The (11$\bar{2}$0) face of GaIn$_3$N$_4$ [R3m] (8.6 Å thick film) was studied in DFT (PBEsol), where its average nearest-neighbor distance ⟨d$_{NN}$⟩ equals 2.033 angstrom, its film thickness measured between the outermost atomic centers equals 7.224 angstrom and its smallest interatomic separation equals 1.850 angstrom.
Within DFT (PBEsol), the (010) face of NbTaHfC$_3$ [Imm2] (6.7 Å thick film) is found to have a density of states within about 0.2 eV of the Fermi energy of 0.257 states/eV per atom.
In the lab, YTaO4 (P2/c) shows a volume of 12.22 Å³/atom (diffraction). yttrium orthotantalate [P2$_1$] was studied in SevenNet-0 (machine-learned potential), where its mean atomic volume equals 12.3 Å³ per atom.
the (11-20) AlGaIn2N4 surface [R3m] (5.0 Å film) was studied in DFT (PBEsol), where its VBM depth below vacuum equals 5.06 eV.
The (010) surface of Sn2GeSeTe2 [P21/m] (4.3 Å film) was studied in HSE06@PBE, where its VBM depth below vacuum equals 4.96 eV.
When the (110) surface of GaP (F-43m) is measured, the electron affinity is 3.45 eV (single crystal, (110) face, cleaved surface, approximate preliminary value, photoemission). The (110) face of zinc-blende gallium monophosphide (15.4 Å thick film) was studied in DFT (PBEsol), where its E$_{vac}$ − E$_{CBM}$ equals 4.30 eV.
Within MACE-MPA-0 (machine-learned potential), Sn2SiGe3 [P3m1] (remark: without LO-TO splitting) is found to have an ω$_{max}$(Γ) of 304 cm⁻¹.
Within MACE-MPA-0 (machine-learned potential), the (101) face of Co$_5$Ge$_2$Si$_3$ [P4/mmm] (10.8 Å thick film) is found to have a surface energy of 1.13 J/m^2.
The (11$\bar{2}$0) face of CrTiC$_2$ [R$\bar{3}$m] (5.9 Å thick film) was studied in DFT-LDA (remark: doubtful), where its density of states within about 0.2 eV of the Fermi energy equals 0.589 states/eV per atom.
A sheet of Ti2Se3S was studied in hybrid DFT (HSE06), where its theoretical E$_g$ equals 1.34 eV.
Within DFT (r2SCAN), the (001) surface of Ta2TiC3 [Immm] (9.3 Å film) is found to have an average nearest-neighbor distance ⟨d$_{NN}$⟩ of 2.155 angstrom, a film thickness measured between the outermost atomic centers of 7.814 angstrom and a smallest interatomic separation of 2.092 angstrom.
In the lab, Al2Cu (I4/mcm) shows a = 6.052, c = 4.878 Å (tetragonal) and a density of 4.36 g/cm³ (θ). θ-Al2Cu [I4/mcm] was studied in DFT (PBEsol), where its unit-cell parameter a equals 6.023 angstrom, its unit-cell edge length c equals 4.790 angstrom, its mass density equals 4.492 g cm⁻³, its average nearest-neighbor distance ⟨d$_{NN}$⟩ equals 2.508 angstrom and its smallest interatomic separation equals 2.395 angstrom.
Sulfur-site chlorine ($\mathrm{Cl_{S}}$) (site 1 of 5) in Hg$_2$Cd$_4$S$_5$Se [Cm] (1 of 15 replaced) was studied in DFT (PBEsol), where its substitution energy E$_{sub}$ equals 0.16 eV.
Within DFT (PBEsol), NbTaCP [P$\bar{6}$m2] is found to have a ΔH$_f$ of -0.12 eV per atom.
Within DFT (PBEsol), the (010) face of MoWSi$_4$ [P2$_1$/m] (6.8 Å thick film) is found to have a density of states within about 0.2 eV of the Fermi energy of 0.616 states/eV per atom.
Within DFT (PBE), the (11-20) surface of HfZrNi2Sn2 [R3m] (8.5 Å film) is found to have an E$_{vac}$ − E$_{CBM}$ of 3.73 eV.